Simulation summary

compound & space group & system & method & remark & result & measured \\
\hline
Ga₂Zr₂SrO & #59 & - & r2SCAN meta-GGA & - & average volume per atom 18.8 Å^3/atom & - \\
Pb₂Nb₄C₃ & #166 & - & r2SCAN meta-GGA & - & average volume per atom 16.5 Å^3/atom & - \\
CsMg₆BF₁₆ & #12 & - & r2SCAN meta-GGA & - & average volume per atom 13.8 Å^3/atom & - \\
Ni6GeP2 & P-62c & pH: 7 & a Pourbaix diagram (r²SCAN, with tabulated energies of ions and oxides) & - & thermodynamic driving force for aqueous decomposition at pH 7 and a potential of 0 V 0.26 eV per atom; fraction of non-O, non-H atoms dissolved or released as gas at pH 7 and 0 V 22 %; Pilling–Bedworth ratio for the O-containing solids formed at pH 7 and 0 V 0.0 & - \\
Ag₃LaSb₂S₆ & #146 & - & r²SCAN+rVV10 & - & shear modulus 9 GPa; modulus of elasticity 25 GPa & - \\
URb₂O₄ & #139 & - & r²SCAN+U & - & shear modulus 27 GPa; modulus of elasticity 70 GPa & - \\
La2Ce2O7 & Fd-3m & - & r²SCAN+rVV10 & - & average volume per atom 15.8 Å^3/atom & - \\
BiSn₂Pt₃Hf₂Lu & #36 & - & r2SCAN meta-GGA & - & average volume per atom 21.4 Å^3/atom & - \\
ThTaN3 & Pnma & - & DFT (PBEsol) & - & shear modulus 72 GPa; modulus of elasticity 189 GPa & - \\
MoIn₂₃As₈Te₂₄ & #8 & (100) facet & r²SCAN+rVV10 & may be polar & E_surf 0.46 J/m² & - \\
La6Ga2Ge & P-62m & - & r2SCAN meta-GGA & - & maximum local magnetic moment 0.32 μB; magnetization 0.16 T; magnitude of the spin polarization at the Fermi level 67 %; magnetic energy difference ΔE = E_other − E_FM (lowest-energy other order) 5 meV per magnetic atom & - \\
LiF & - & - & r2SCAN meta-GGA & - & ΔH_f -3.17 eV per atom & formation enthalpy = -611.7 kJ/mol (298 K) \\
Ti₆FeGeO₁₆ & #59 & element: O, face: (0 0 1) & r²SCAN+U & - & surface oxygen vacancy formation energy -0.23 eV & - \\
BeS & #9 & (010) facet & RPBE & - & ΔE_ads of undissociated H₂ at the RPBE level -0.06 eV & - \\
RuNdSi₂ & #11 & (010) facet & r2SCAN meta-GGA & - & work function Φ 3.83 eV & - \\
Mg6AsPN2 & R32 & - & HSE06 hybrid DFT & - & calculated minimum vertical gap between the valence and conduction bands 2.34 eV; calculated band gap with SOC 2.32 eV & - \\
Cr₂AlY₂F₁₅ & #32 & - & r2SCAN meta-GGA & - & ΔH_f -3.75 eV per atom & - \\
Zr3C2Bi2 & R-3m & - & r²SCAN+D4 & - & magnetic moment 0.00 Bohr magnetons per atom & - \\
TlNi₅Pr₁₂ & #71 & - & r2SCAN meta-GGA & - & average volume per atom 27.9 Å^3/atom & - \\
Nb₃Sr₂TlO₁₀ & #123 & - & r²SCANh & - & magnetic moment 0.00 Bohr magnetons per atom & - \\
Bi₃Sc₅ & #193 & - & r²SCAN+rVV10 & - & compression modulus 73 GPa & - \\
FeB & #56 & - & r2SCAN meta-GGA & - & ΔH_f -0.12 eV per atom & FeB (Pnma): formation enthalpy = -71.13 kJ/mol (298 K) \\
MgSm₂Si₂ & #127 & - & r2SCAN meta-GGA & - & crystallographic density D_x 5.50 g/cc; formation energy with respect to competing phases -74 meV per atom; electronic density of states at the Fermi level N(E_F) 0.34 per eV per atom & - \\
TaSe₃ & #11 & - & r²SCAN+D4 & - & average volume per atom 21.9 Å^3/atom & - \\
Al₂SF₄ & #86 & (201) facet & r2SCAN meta-GGA & - & E_surf 0.61 J/m² & - \\
TaYN₂ & #62 & (111) facet & r2SCAN meta-GGA & - & E_surf 1.77 J/m² & - \\
AlSb & #223 & (111) facet & r²SCAN+rVV10 & - & E_surf 0.39 J/m² & - \\
Pd₅Ta₃Te₂ & #38 & - & r2SCAN meta-GGA & - & average volume per atom 19.9 Å^3/atom & - \\
MgBiSbO₆ & #102 & - & HSE06 hybrid DFT & - & calculated minimum vertical gap between the valence and conduction bands 1.96 eV; calculated band gap with SOC 2.00 eV; crystallographic density D_x 7.03 g/cc; formation energy with respect to competing phases 41 meV per atom & - \\
Ru₈TiGe₃Si₄ & #221 & - & revTPSS & - & ΔH_f -0.65 eV per atom & - \\
In₄PdRh₃ & #229 & (211) facet & r²SCAN+rVV10 & - & work function Φ 4.62 eV & - \\
TcCuO₄ & #215 & - & r²SCAN+U+rVV10 & - & shear modulus 22 GPa; modulus of elasticity 60 GPa & - \\